Simulation summary

LDA gives beta-YPS [C2/m, monoclinic] a calculated Eg of 4.62 eV.

GGA-PBE gives triclinic ordered Ba0.5Sr0.5Hf0.75Zr0.25O3 [P-1, triclinic] a calculated Eg of 3.68 eV.

revTPSS predicts that the (110) surface of BaSrF2Cl2 [Imma] (4.3 Å film) has a calculated Eg of 5.93 eV.

PBE0 gives orthorhombic ordered K2Na2OI1.5Cl0.5 [Amm2, orthorhombic] a calculated Eg of 3.40 eV.

PBE+D3(BJ) gives monoclinic ordered BiSbSe1.5TeS0.5 [Pm, monoclinic] a calculated Eg of 0.24 eV.

r²SCAN gives monoclinic ZrGeSi4N8 [C2/m, monoclinic] a calculated Eg of 1.91 eV.

GGA-PBEsol predicts that trigonal Cd3SSe2(10-10) [P-3m1, trigonal] (10.2 Å film) has a calculated Eg of 0.00 eV.

r2SCAN+D3(BJ) gives trigonal ordered GaTe0.5Se0.5 [P3m1, trigonal] a calculated Eg of 0.66 eV. Measurements on GaTe0.5Se0.5 (alloy, monoclinic, C2/m) find a band gap of 1.8 eV (nanostructure, photoluminescence).

HSE gives trigonal GaBP2(11-20) [P3m1, trigonal] (5.2 Å film) a calculated Eg of 0.66 eV.

HSE predicts that the (11-20) surface of CdHgTe2 [R3m] (6.9 Å film) has a calculated Eg of 1.75 eV.

GGA-PBE predicts that hexagonal LiScS2 [P-6m2, hexagonal] has a calculated Eg of 1.02 eV.

r2SCAN+D3(BJ) predicts that anti-NiAs-type niobium(III) nitride(11-20) (9.0 Å film) has a calculated Eg of 0.00 eV. In the lab, bulk NbN (Fm-3m) shows a band gap of 0 eV (a metal, no gap).

RPBE gives L12 AgAu3 [Pm-3m] a calculated Eg of 0.00 eV.

LDA predicts that rhombohedral diindium trioxide(0001) (9.7 Å film) has a calculated Eg of 1.53 eV. In experiments on bulk In2O3 (corundum (α), R-3c), the optical gap is 3.7 eV.

RPBE gives monoclinic Nb2Se3 [P21/m, monoclinic] a calculated Eg of 0.00 eV. As measured, Nb2Se3 (P21/m) has a band gap of 0 eV (a metal, no gap).

HSEsol predicts that Sc4As3P [Pm-3m] has a calculated Eg of 0.00 eV.